Calculated properties

Task: estimate the GLLB-SC result for ordered ZnS$_{0.5}$Se$_{0.5}$ (space group P6$_{3}$mc, hexagonal).
Answer: calculated band gap E$_{g}$ 2.5 eV

Q: What does PBEsol give for intermetallic TiW$_{6}$ (space group C2/m, monoclinic)?
A: The calculated band gap E$_{g}$ is 0.0 eV.

Task: estimate the LAK result for the (010) surface of SnSi5 (space group Imm2) (11.9 Å film, hydrogen-capped).
Answer: IP 4.5 eV

Task: estimate the optB88-vdW result for the V$_\text{Al}^{0}$ defect in a sheet of aluminum nitride (AlN) (32-atom supercell).
Answer: total spin moment m$_{s}$ of the cell 3 Bohr magnetons and largest atomic spin magnetic moment 0.860 Bohr magnetons

Task: estimate the WC result for a fluorite CdF$_{2}$(111) slab (space group Fm-3m, cubic) (15.6-Å-thick slab).
Answer: E$_{vac}$ − E$_{CBM}$ 5.1 eV
In the lab, CdF2 (fluorite, Fm-3m) shows an electron affinity of 4 eV (single crystal, photoemission yield).

Task: estimate the HSE06@PBE result for a sphalerite-type CdSe(110) slab (12.9-Å-thick slab).
Answer: E$_{vac}$ − E$_{CBM}$ 4.3 eV
As measured, CdSe (wurtzite, P63mc) has an electron affinity of 4.95 eV (300 K).

Q: What does HSE06@PBE give for ilmenite-type LiNbO$_{3}$ (space group R-3, rhombohedral)?
A: The calculated band gap E$_{g}$ is 5.9 eV.
As measured, LiNbO3 (R3c) has a band gap of 3.76 eV (powder, diffuse reflectance).

Q: What does PBE give for the Pt$_\text{Pd}$ defect (site 4 of 4) in barium palladium mercury oxide (Ba$_{2}$Pd$_{7}$Hg$_{3}$O$_{14}$) (space group C2/m, monoclinic) (sublattice concentration 1/7)?
A: The density of states N(E) averaged over approximately E$_{F}$ ± 0.4 eV is 0.203 states/eV per atom.

Task: estimate the PBEsol result for the (11-20) surface of TaP (space group P-6m2) (6.6 Å film).
Answer: mean nearest-neighbour distance 2.458 Å, slab thickness between the outermost nuclei 5.062 Å and minimum interatomic distance 2.435 Å

Task: estimate the r2SCAN result for CuInGe2O6 (space group R3).
Answer: density of states N(E) averaged over approximately E$_{F}$ ± 0.4 eV 0.070 states/eV per atom

Task: estimate the PBE result for intermetallic PtHg$_{2}$GaPb$_{2}$ (space group R-3m, rhombohedral).
Answer: density of states N(E) averaged over approximately E$_{F}$ ± 0.4 eV 0.372 states/eV per atom

Task: estimate the revPBE result for β-Co.
Answer: density of states N(E) averaged over approximately E$_{F}$ ± 0.4 eV 1.131 states/eV per atom, spin polarisation of the electronic states near the Fermi level -63.33 % and largest atomic spin magnetic moment 1.635 Bohr magnetons
Experiment gives Co (cubic close-packed (fcc), nanocrystalline, Fm-3m) an ordered moment of 1.8 μB (film, 21.6 nm, for Co, 300 K, SQUID magnetometry).

Q: What does PBE give for tantalum phosphide (TaP$_{4}$) (space group C2/c, monoclinic) (remark: doubtful: it includes the strain energy of another functional's geometry)?
A: The formation energy from the elements is -0.4 eV/atom.

Task: estimate the PBE result for the Hf$_\text{Sc}$ defect in scandium tantalum boride (ScTaB$_{4}$) (space group Pmmm, orthorhombic) (sublattice concentration 1/4).
Answer: ΔE$_{sub}$ 0.1 eV

Q: What does PBE give for the (010) face of palladium nickel germanide (PdNiGe$_{2}$) (space group P2$_{1}$/m, monoclinic) (7.0-Å-thick slab)?
A: The work function Φ is 4.3 eV.

Task: estimate the PBEsol result for an ordered Ge$_{0.5}$Si$_{0.5}$O$_{2}$(010) slab (space group Cmmm, orthorhombic) (6.1-Å-thick slab).
Answer: calculated minimum direct band gap 2.407 eV

Task: estimate the PBE result for an ordered CdSe$_{0.25}$Te$_{0.75}$(11-20) slab (space group R3m, rhombohedral) (11.5-Å-thick slab).
Answer: mean nearest-neighbour distance 2.762 Å, slab thickness between the outermost nuclei 9.863 Å and minimum interatomic distance 2.616 Å

Task: estimate the r2SCAN result for GaSc3SeTe5 (space group Pm) (remark: doubtful: it includes the strain energy of another functional's geometry).
Answer: formation energy from the elements -1.2 eV/atom

Task: estimate the PBE result for the P$_\text{Nb}^{0}$ defect (site 1 of 3) in TaNb$_{3}$AsP$_{3}$ (space group Cm, monoclinic) (24-atom supercell).
Answer: density of states N(E) averaged over approximately E$_{F}$ ± 0.4 eV 0.394 states/eV per atom

Q: What does PET-OMat-S+D3(BJ) (machine-learned potential) give for zinc aluminum indium selenide (ZnAlInSe$_{4}$) (space group I-4, tetragonal)?
A: The formation energy from the elements is -0.7 eV/atom.

Task: estimate the PBEsol result for rhombohedral Ni$_{3}$C.
Answer: density of states N(E) averaged over approximately E$_{F}$ ± 0.4 eV 0.592 states/eV per atom

Task: estimate the LDA result for the Li$_\text{Y}^{0}$ defect in intermetallic Li$_{2}$Y (space group Fd-3m, cubic) (24-atom supercell) (remark: doubtful: the average over energy may be far from the value at the Fermi level itself, and can even change the other way).
Answer: density of states N(E) averaged over approximately E$_{F}$ ± 0.4 eV 0.955 states/eV per atom

Q: What does PBEsol give for the V$_\text{Mg}^{0}$ defect in magnesium scandium gallium oxide (MgScGaO$_{4}$) (space group Imma, orthorhombic) (28-atom supercell)?
A: The total spin moment m$_{s}$ of the cell is 2 Bohr magnetons and the largest atomic spin magnetic moment is 0.406 Bohr magnetons.

Task: estimate the optB88-vdW result for the (11-20) face of molybdenum phosphide (MoP) (space group P-6m2, hexagonal) (9.6-Å-thick slab).
Answer: work function Φ 4.7 eV